Simulation summary

| compound | space group | system | functional | remark | result | expt. |
|---|---|---|---|---|---|---|
| CsAgI2 | I4/mcm | - | r2SCAN | - | modulus of rigidity 7 GPa; Young's modulus 19 GPa | - |
| trigonal InAlTeS | P3m1 | - | optB86b-vdW | - | volume per atom 28.6 Å³/atom | - |
| VMo2GaB4 | Pmmm | - | r2SCAN | - | ΔEf -0.49 eV/atom | - |
| BaAuGaSe3 | Fdd2 | - | r2SCAN | - | ΔEf -1.17 eV/atom | - |
| monoclinic Mn2HTeBr | C2 | - | HSE06 | - | theoretical band gap Eg 2.38 eV | - |
| monoclinic Ag2ZnSnS3 | C2 | - | r2SCAN+rVV10 | - | ΔEf -0.45 eV/atom | - |
| orthorhombic CuS2 | Pnma | - | r2SCAN+rVV10 | - | bulk modulus K 84 GPa | CuS2 (Pa-3): bulk modulus 99 GPa (powder, synchrotron X-ray diffraction in a diamond anvil cell to 29.6 GPa) |
| triclinic AlMo2N5 | P-1 | - | r2SCAN | - | theoretical density 4.39 g/cm^3; signed distance to the hull of all other phases (positive above) 144 meV/atom; cohesive energy per atom 5.44 eV/atom; density of states at the Fermi level 0.16 per eV per atom | - |
| orthorhombic NiCr2ZrO6 | Pca2_1 | - | r2SCAN+U | the magnetic order is undecided | maximum on-site magnetic moment 2.39 μ_B; volume magnetization μ0M 0.46 T; ferromagnetic stabilization energy relative to the lowest competing magnetic order -45 meV per magnetic atom | - |
| monoclinic Be15Al4O21 | Cm | - | PBE0 | - | ΔEf -2.90 eV/atom | - |
| monoclinic W2S3 | P2_1/m | without spin polarization | r2SCAN+rVV10 | - | theoretical density 9.39 g/cm^3; cohesive energy per atom 5.82 eV/atom; density of states at the Fermi level 0.248 per eV per atom | - |
| monoclinic Ti5As2 | C2/m | - | r2SCAN+rVV10 | the magnetic order is undecided | total magnetic moment per atom 0.00 μB/atom | - |